TiHfC2 (R-3m, #166) / SCAN / formation energy: -1.03 eV/atom
B3 AgCl / GFN1-xTB (tight binding) / volume: 27.7 Å³/atom; vs lab value: AgCl (Fm-3m): volume = 21.33 Å³/atom (diffraction)
Si5C (P3m1, #156) / PBE / computed band gap: 0.00 eV
GaMnTe2I (P2/m, #10) / PBEsol (remark: doubtful: it relaxed to a cell whose proportions differ from the given one's by over 8%) / net magnetic moment: 0.00 μB/atom
pyrite-type PtSb2 / PBE / volume: 23.8 Å³/atom; vs lab value: volume = 22.28 Å³/atom (diffraction)
Cu5Au3O4 (C2, #5) / PBE (remark: doubtful: the gap is so narrow that the bands may be inverted) / mean electron effective mass: 1.25 m_e
Pd2HgFeO4 (C2/m) / LDA / volume: 12.4 Å³/atom
Ag2HgSiTe4 (I-42m) / MACE-MPA-0+D3(BJ) (machine-learned potential) / volume: 31.1 Å³/atom
InS (Fm-3m) / PBE+D3(BJ) / density of states within about 0.2 eV of the Fermi level: 0.489 states/eV per atom / mean Fermi velocity: 7.779 10⁵ m/s / shear modulus (Hill average): 16.39 GPa / Young's modulus (Hill average): 45.33 GPa / elastic constant C11: 86.14 GPa / elastic constant C12: 53.67 GPa
Cd6SSe2Te3 (P3m1) / rev-vdW-DF2 / volume: 32.2 Å³/atom
Zn5MgO6 (P-4m2, #115), +0.75% [100] uniaxial strain / PBE0@PBE / computed band gap: 3.38 eV
Sn2Cd4S4TeSe (Amm2, #38) / PBE / volume: 24.5 Å³/atom